First-principles data

Formula	Space group	Case	Method	Remark	Result	expt.
GeBi2SeTe3	R3m	-	rev-vdW-DF2	-	average volume per atom 31 Å³/atom	-
Pd	Fm-3m	(111) surface, 4.5 Å film	PET-OMat-S (machine-learned potential)	-	surface energy 1.3 J m-2	Pd (fcc, Fm-3m): mean surface energy = 2.1 J/m²
(010) PdPTe surface	Cm, no. 8	5.4 Å thin film	PBEsol	doubtful: it includes the strain energy of another functional's geometry	surface energy 0.8 J m-2	-
(110) inverse Heusler Mn$_{2}$RuSi surface	-	8.1 Å thin film	PBEsol	doubtful	calculated electronic band gap 0.0 eV	-
Sc5AlN6	C2/m	Hf substituting for Sc (site 1 of 3), 1 in 15	PW91	doubtful: it includes the strain energy of another functional's geometry	ΔE$_{sub}$ -0.3 eV	-
YScIn$_{4}$Al$_{2}$N$_{8}$	Fmm2, no. 42	-	PBEsol	-	calculated electronic band gap 0.4 eV	-
KYPt$_{2}$P$_{2}$	Pmm2, no. 25	V$_\text{K}^{0}$, 24-site supercell	PBE	-	average displacement of first-nearest-neighbor atoms away from the defect site -0.105 angstrom; largest displacement of a host atom 0.212 angstrom	-
Ca2Au2Pb	P4/mbm	-	LDA	-	a-axis length 7.835 angstrom; cell length c 3.800 angstrom; mass density 9.700 g cm⁻³; nearest-neighbor distance averaged over all atoms 2.900 angstrom; shortest interatomic distance 2.761 angstrom	a = 8.038, c = 3.825 Å (293 K, diffraction)